DFT results

* YAG (Y3Al5O12) [Ia-3d]: rVV10 single-crystal elastic constant C33 307 GPa, single-crystal elastic constant C44 105 GPa, single-crystal elastic constant C66 105 GPa [measured: C44 113.7 GPa (single crystal)]
* cubic perovskite barium metastannate: PBE+D3 compression modulus 142 GPa [measured: bulk modulus 146 GPa (cubic, ceramic)]
* columbite-type nickel(II) niobate: DFT-r2SCAN computed band gap 2.4 eV [measured: band gap 2.2 eV (columbite-type orthorhombic)]
* ilmenite iron titanium trioxide [R-3]: rVV10 V/N 11 Å^3/atom [measured: volume 10.53 Å³/atom (diffraction)]
* CsCl-type caesium bromide [Pm-3m]: PBE+D3 optical dielectric constant 3.05 [measured: electronic permittivity 2.78 (square of refractive index)]
* K3Mo10O30 [C2/m]: rev-vdW-DF2 formation enthalpy -2.1 eV per atom
* Eu3Sb4S9 [Pnma]: PBE0 V/N 25 Å^3/atom [measured: volume 24.77 Å³/atom (diffraction)]
* barium magnesium tetrafluoride (BaMgF4) [Cmc21]: HSE06+D3 formation enthalpy -3.9 eV per atom
* L12 PtCu3: r2SCANh lattice parameter a 3.684 Å [measured: a = 3.682 Å (ordered Cu3Au type)]
* yttrium indate (YInO3) [P63cm]: DFT (LDA) computed min. direct gap 2.40 eV
* Ba3Dy2P4S16 [Pbcn]: SCAN formation enthalpy -1.4 eV per atom
* pretulite (scandium(III) phosphate): optB86b-vdW formation enthalpy -3.1 eV per atom